DFT results

Formula & Space group & Case & measured & Functional & Remark & top zone-centre optical mode [cm-1] \\
\hline
MgHg2S3 & Cmc21 & - & - & PET-OMAD-S (machine-learned potential) & without LO-TO splitting & 341 \\
PbCd3Se3Te & Pmm2 & +1.5% biaxial strain in the (010) plane & - & r²SCAN & without LO-TO splitting & 173 \\
SrZn$_{2}$O$_{3}$ & Immm & - & - & MACE-MPA-0+D3(BJ) (machine-learned potential) & without LO-TO splitting & 539 \\
CoAu$_{2}$In$_{2}$ & P3m1 & - & - & GGA-PBEsol & without LO-TO splitting & 195 \\
Ti2CuAl3 & R-3m & +2.25% biaxial strain in the (11-20) plane, other dimensions held & - & GGA-PBEsol & without LO-TO splitting & 516 \\
chalcopyrite CdGeP$_{2}$ & - & -2% biaxial strain in the (110) plane & - & MACE-MPA-0 (machine-learned potential) & without LO-TO splitting & 339 \\
CdZn$_{3}$Se$_{2}$Te$_{2}$ & R3m & - & - & Stillinger-Weber (force field) & without LO-TO splitting & 309 \\
NiCu$_{2}$ & I4/mmm & -2.4% uniaxial strain along [110], other dimensions held & - & PET-OMAD-S (machine-learned potential) & without LO-TO splitting & 267 \\
In$_{4}$Co$_{4}$BiSb$_{3}$ & P$\bar{4}$3m & - & - & r²SCAN & without LO-TO splitting & 194 \\
GdVO$_{4}$ & P4/nbm & -2% uniaxial strain along [110] & unstrained GdVO4 (I41/a): highest zone-centre phonon 830 cm⁻¹ (Raman) & GGA-PBEsol & without LO-TO splitting & 801 \\
PtSi$_{2}$ & Pnnm & - & - & MACE-MPA-0 (machine-learned potential) & without LO-TO splitting & 419 \\
YAl$_{2}$ & P6/mmm & -1% biaxial strain in the (0001) plane & - & HSE & without LO-TO splitting & 383 \\
zinc-blende ZnO & - & -2.4% uniaxial strain along [110] & unstrained ZnO (P63mc): highest zone-centre phonon 551.7 cm⁻¹ (single crystal, 10 K, inelastic neutron scattering) & CHGNet 0.3.0 (machine-learned potential) & without LO-TO splitting & 353 \\
Y$_{3}$InN & Pm$\bar{3}$m & - & - & BEEF-vdW & without LO-TO splitting & 390 \\
La$_{2}$NiP$_{2}$ & I4/mmm & - & - & GGA-PBEsol & without LO-TO splitting & 426 \\
Al4NAs2Sb & I-4 & - & - & r²SCAN & without LO-TO splitting & 558 \\
Rb$_{2}$CdF$_{2}$Cl$_{2}$ & I4/mmm & - & - & HSE & without LO-TO splitting & 287 \\
Ca2Zn2AsS2Cl & Imm2 & - & - & GGA-PBEsol & without LO-TO splitting & 421 \\
L12 Ni$_{3}$In & - & +2.4% uniaxial strain along [001] & - & r²SCAN & without LO-TO splitting & 256 \\
MnNiPtAl & F-43m & - & - & r²SCAN & without LO-TO splitting & 287 \\
RuSn2 & I4/mcm & -1% biaxial strain in the (110) plane & - & PET-OMAD-S (machine-learned potential) & without LO-TO splitting & 242 \\
TaAuAl & P63/mmc & - & - & HSE & without LO-TO splitting & 332 \\
Cd$_{5}$Cu & P4/mmm & on the lattice of Au5Cu & - & GGA-PBEsol & without LO-TO splitting & 222 \\
Cd$_{3}$ZnSe$_{3}$Te & Cm & +0.75% uniaxial strain along [100] & - & r²SCAN & without LO-TO splitting & 192 \\
Pb$_{3}$CdS$_{2}$Se$_{2}$ & R3m & +1.2% shear strain between [11-20] and [1-100] & - & PET-MAD-S 1.6 (machine-learned potential) & without LO-TO splitting & 240 \\
WO$_{3}$ & Pm$\bar{3}$m & - & - & HISS+SOC & without LO-TO splitting & 601 \\
VPd2Pt & P4/mmm & -1.6% biaxial strain in the (100) plane & - & SevenNet-l3i5 (machine-learned potential) & without LO-TO splitting & 231 \\
WIn$_{2}$PO$_{8}$ & Cmmm & - & - & PET-MAD-S 1.6 (machine-learned potential) & without LO-TO splitting & 886 \\
Ag$_{3}$BiS$_{2}$Te$_{2}$ & C2 & - & - & PET-OMat-S (machine-learned potential) & without LO-TO splitting & 232 \\
LiIrTe$_{2}$ & P$\bar{3}$m1 & - & - & GGA-PBEsol & without LO-TO splitting & 312 \\
Sc$_{2}$RhPd & Fm$\bar{3}$m & - & - & r²SCAN & without LO-TO splitting & 258 \\
Pd$_{2}$In$_{3}$ & P$\bar{3}$m1 & +2.4% uniaxial strain along [0001] & - & GGA-PBEsol & doubtful: the k-mesh, or the interpolation on it, may be too coarse; without LO-TO splitting & 179 \\